{"compound": "Re4Si7", "space_group": "Cm", "method": "DFT (PBEsol)", "lattice constant a [angstrom]": 23.077, "unit-cell parameter b [angstrom]": 3.130, "unit-cell parameter c [angstrom]": 8.286, "interaxial angle β [°]": 92.69}
{"compound": "TlAgTe2", "space_group": "I-4m2", "observed": "a = 3.92, c = 15.22 Å (diffraction)", "method": "DFT (r2SCAN)", "lattice constant a [angstrom]": 3.572, "unit-cell parameter c [angstrom]": 18.778}
{"compound": "Ba2V4Te3O18", "space_group": "C2/c", "method": "optB86b-vdW", "lattice constant a [angstrom]": 19.913, "unit-cell parameter b [angstrom]": 5.554, "unit-cell parameter c [angstrom]": 14.752, "interaxial angle β [°]": 98.89}
{"compound": "alpha-TeO2", "space_group": "P41212", "observed": "a = 4.81, c = 7.613 Å (paratellurite, tetragonal)", "method": "DFT (PBEsol)", "lattice constant a [angstrom]": 4.831, "unit-cell parameter c [angstrom]": 7.461}
{"compound": "K3B6O10Br", "space_group": "R3m", "observed": "a = 10.115, c = 8.859 Å (single crystal)", "method": "PBE0", "lattice constant a [angstrom]": 10.108, "unit-cell parameter c [angstrom]": 8.974}
{"compound": "bcc Rb", "observed": "a = 5.7 Å (bcc, A2, 273 K)", "method": "AM05", "lattice constant a [angstrom]": 5.675}
{"compound": "Na2Ti2Sb2O", "space_group": "I4/mmm", "observed": "a = 4.144, c = 16.561 Å", "method": "PBE+D3", "lattice constant a [angstrom]": 4.105, "unit-cell parameter c [angstrom]": 16.276}
{"compound": "BaHgSe2", "space_group": "Pmc21", "observed": "a = 4.358, b = 14.881, c = 7.59 Å (153 K, diffraction, on the paper's own axes)", "method": "rVV10", "lattice constant a [angstrom]": 4.429, "unit-cell parameter b [angstrom]": 15.128, "unit-cell parameter c [angstrom]": 7.698}
{"compound": "1T-TiSe2", "observed": "a = 3.533 Å", "method": "r2SCAN+D4", "lattice constant a [angstrom]": 3.548, "unit-cell parameter c [angstrom]": 6.144}
{"compound": "Tm2ZnS4", "space_group": "Pnma", "observed": "a = 13.308, b = 7.769, c = 6.285 Å (diffraction, on the paper's own axes)", "method": "DFT (r2SCAN)", "lattice constant a [angstrom]": 13.309, "unit-cell parameter b [angstrom]": 7.743, "unit-cell parameter c [angstrom]": 6.256}
{"compound": "B2 NiAl", "space_group": "Pm-3m", "observed": "a = 2.88 Å (CsCl type, 298 K)", "method": "rVV10", "lattice constant a [angstrom]": 2.900}
{"compound": "Fe2P", "space_group": "P-62m", "observed": "a = 5.865, c = 3.456 Å (Fe2P type)", "method": "MS2", "lattice constant a [angstrom]": 5.750, "unit-cell parameter c [angstrom]": 3.410}
{"compound": "Gd(NO3)(OH)2", "space_group": "P21", "method": "r2SCANh", "lattice constant a [angstrom]": 6.318, "unit-cell parameter b [angstrom]": 3.720, "unit-cell parameter c [angstrom]": 7.727, "interaxial angle β [°]": 96.55}
{"compound": "CeRu4P12", "space_group": "Im-3", "observed": "a = 8.042 Å (polycrystal, X-ray diffraction)", "method": "LAK", "lattice constant a [angstrom]": 8.116}
{"compound": "B2 ScIr", "space_group": "Pm-3m", "observed": "a = 3.205 Å (CsCl type)", "method": "DFT (PBEsol)", "lattice constant a [angstrom]": 3.189}
{"compound": "ThSi2-type BaGe2", "observed": "a = 4.755, c = 14.731 Å (diffraction)", "method": "MS2", "lattice constant a [angstrom]": 4.752, "unit-cell parameter c [angstrom]": 14.633}
{"compound": "H4B2O4", "space_group": "P21/c", "method": "r2SCANh", "lattice constant a [angstrom]": 7.443, "unit-cell parameter b [angstrom]": 7.644, "unit-cell parameter c [angstrom]": 7.059, "interaxial angle β [°]": 116.44}
{"compound": "PrAlO3", "space_group": "R-3c", "observed": "a = 5.334, c = 12.984 Å (neutron powder diffraction)", "method": "SCAN", "lattice constant a [angstrom]": 5.340, "unit-cell parameter c [angstrom]": 12.959}
{"compound": "δ-Ni2Si", "observed": "a = 4.992, b = 3.741, c = 7.061 Å (on the paper's own axes)", "method": "rVV10", "lattice constant a [angstrom]": 5.039, "unit-cell parameter b [angstrom]": 3.750, "unit-cell parameter c [angstrom]": 7.106}
{"compound": "EuB6", "space_group": "Pm-3m", "observed": "a = 4.182 Å (CaB6 type)", "method": "HSE06+D3", "lattice constant a [angstrom]": 4.128}
{"compound": "sillenite-type Bi12GeO20", "observed": "a = 10.146 Å (single crystal)", "method": "DFT (PBE)", "lattice constant a [angstrom]": 10.336}
{"compound": "Ca2InNbO6", "space_group": "P21/c", "method": "DFT (r2SCAN)", "lattice constant a [angstrom]": 5.512, "unit-cell parameter b [angstrom]": 5.722, "unit-cell parameter c [angstrom]": 9.659, "interaxial angle β [°]": 124.95}
{"compound": "Li2Mo2O5(SeO3)2", "space_group": "Pmn21", "method": "PBE+U", "lattice constant a [angstrom]": 8.426, "unit-cell parameter b [angstrom]": 17.011, "unit-cell parameter c [angstrom]": 19.646}
{"compound": "KCu4AsS4", "space_group": "P21", "method": "HSEsol", "lattice constant a [angstrom]": 6.505, "unit-cell parameter b [angstrom]": 6.365, "unit-cell parameter c [angstrom]": 9.474, "interaxial angle β [°]": 103.26}
{"compound": "rutile ZnF2", "observed": "a = 4.703, c = 3.133 Å (tetragonal)", "method": "DFT (PBEsol)", "lattice constant a [angstrom]": 4.720, "unit-cell parameter c [angstrom]": 3.130}
{"compound": "α-ZnMoO4", "method": "HSEsol", "lattice constant a [angstrom]": 6.926, "unit-cell parameter b [angstrom]": 8.279, "unit-cell parameter c [angstrom]": 9.670, "lattice angle α [°]": 96.54, "interaxial angle β [°]": 107.12, "angle between the a and b axes [°]": 101.88}
{"compound": "ilmenite-type NaBiO3", "observed": "a = 5.56, c = 16.02 Å (diffraction)", "method": "B3LYP", "lattice constant a [angstrom]": 5.628, "unit-cell parameter c [angstrom]": 16.219}
{"compound": "ReB4", "space_group": "P63/mmc", "observed": "a = 2.93, c = 10.815 Å (hexagonal, puckered boron layers linked by B2 dumbbells, 300 K, synchrotron powder XRD)", "method": "BLYP", "lattice constant a [angstrom]": 2.975, "unit-cell parameter c [angstrom]": 10.862}
{"compound": "tiemannite (HgSe)", "observed": "a = 6.09 Å (cubic)", "method": "DFT (PBEsol)", "lattice constant a [angstrom]": 6.136}
{"compound": "Ba3P3O10Cl", "space_group": "Pca21", "observed": "a = 14.277, b = 5.597, c = 14.159 Å (293 K, diffraction, on the paper's own axes)", "method": "hybrid DFT (HSE06)", "lattice constant a [angstrom]": 14.343, "unit-cell parameter b [angstrom]": 5.625, "unit-cell parameter c [angstrom]": 14.250}
{"compound": "La3Si2", "space_group": "P4/mbm", "observed": "a = 7.87, c = 4.5 Å", "method": "DFT (r2SCAN)", "lattice constant a [angstrom]": 7.945, "unit-cell parameter c [angstrom]": 4.474}
{"compound": "CsInTe2", "space_group": "C2/c", "method": "BLYP", "lattice constant a [angstrom]": 13.120, "unit-cell parameter b [angstrom]": 13.121, "unit-cell parameter c [angstrom]": 18.828, "interaxial angle β [°]": 100.06}